Computed values

We ran r2SCAN on Ca3 O9 Sr1 Ta2 (P63/m, hexagonal) and found that its atomic volume is 14.8 Å3/atom. We ran LDA on Au2 Nb2 W1 (I4/mmm, tetragonal) and found that its atomic volume is 16.5 Å3/atom. When MgB2SiN4 (I-42m) is calculated with PBEsol, the atomic volume is 8.0 Å3/atom. We ran PBEsol on Bi1 F4 Na1 (I41/amd, tetragonal) and found that its atomic volume is 14.3 Å3/atom. We ran HSE06 on C2 Si1 V2 W1 (P63/mmc, hexagonal) and found that its atomic volume is 10.9 Å3/atom. We ran r2SCAN on GeSi2 (I41/amd) and found that its atomic volume is 20.9 Å3/atom. We ran PET-OMAD-S (machine-learned potential) on InGa3As4 (Pmm2) and found that its atomic volume is 24.0 Å3/atom. When Bi3 Fe1 O1 (Pm-3m, cubic) is calculated with PBEsol (remark: not the ground state), the atomic volume is 22.5 Å3/atom. We ran PBEsol on diamond (C) and found that its atomic volume is 5.6 Å3/atom. In experiments on C (Fd-3m), the volume is 5.67 Å³/atom (diffraction). When S8 Sn3 Ti1 (P2/m, monoclinic) is calculated with r2SCAN+rVV10, the atomic volume is 22.3 Å3/atom. When Y2AuZnSi2 (P-6m2) is calculated with PBEsol, the atomic volume is 19.7 Å3/atom. We ran mBEEF on WB2 (R-3m) and found that its atomic volume is 9.0 Å3/atom. Measurements on WB2 (P6/mmm) find a volume of 8.03 Å³/atom (diffraction).